Comparing methods with experiment: band gap

tetragonal Ta5Si3: lab: 0 eV (metallic, no gap) | calculated: PBEsol 0.00 eV; LDA 0.00 eV; HSE06 0.00 eV
MgB7 (Imma): lab: 1.9 eV (single crystal, UV-vis spectroscopy) | calculated: GW (G0W0 from r²SCAN) 2.30 eV; HSE06 2.16 eV; PBEsol 1.41 eV
Li2Cd3(SeO3)4 (P-1): lab: 4.88 eV (powder, UV-vis diffuse reflectance) | calculated: HSE06 5.04 eV; r²SCAN 4.09 eV
orthopyroxene MgGeO3: lab: 5.68 eV (optical gap, polycrystal, 295 K, diffuse reflectance) | calculated: PBEsol 3.00 eV; r²SCAN 3.84 eV; LDA 3.17 eV
Cu3Au-type PuPd3: lab: 0 eV (a metal, no gap) | calculated: r²SCAN 0.00 eV; PBEsol 0.00 eV; vdW-DF-cx 0.00 eV
orthorhombic I (Cmce): lab: 1.3 eV; 1.25 eV (bulk crystalline iodine); 1.35 eV (electrical and photoconductivity measurements) | calculated: GW (G0W0 from HSE06) 2.34 eV; PBEsol 0.79 eV; GW (G0W0 from r²SCAN) 1.67 eV
EuAuSb (P63/mmc): lab: 0 eV (metallic, no gap) | calculated: PBE 0.00 eV; HSE06 0.00 eV; r²SCAN 0.00 eV
alpha-Li3N: lab: 2.18 eV (hexagonal alpha-Li3N, single crystal, optical measurement) | calculated: mBJ 2.37 eV; GW (G0W0 from PBEsol) 1.85 eV; GW (G0W0 from PBE) 1.75 eV
Ba3N (P63/mcm): lab: 0 eV (metallic, no gap) | calculated: LDA 0.00 eV; PBE 0.00 eV; r²SCAN+rVV10 0.00 eV
CsCu5Se3 (Pmma): lab: 1.4 eV (optical absorption) | calculated: HSE06 0.95 eV; r²SCAN 0.37 eV
zabuyelite (Li2CO3) (C2/c): lab: 7.5 eV (optical gap, roughly, between 7.1 and 7.6 eV by the onset's assumed shape, at 295 K, by reflection electron energy loss spectroscopy) | calculated: GW (G0W0 from r²SCAN) 9.59 eV; PBE0 8.06 eV; LDA 4.99 eV
B1 MnO: lab: 3.6 eV; 3.7 eV; 4.13 eV (powder, UV-vis spectroscopy) | calculated: PBE 0.85 eV; GW (G0W0 from r²SCAN) 2.76 eV; PBEsol 0.86 eV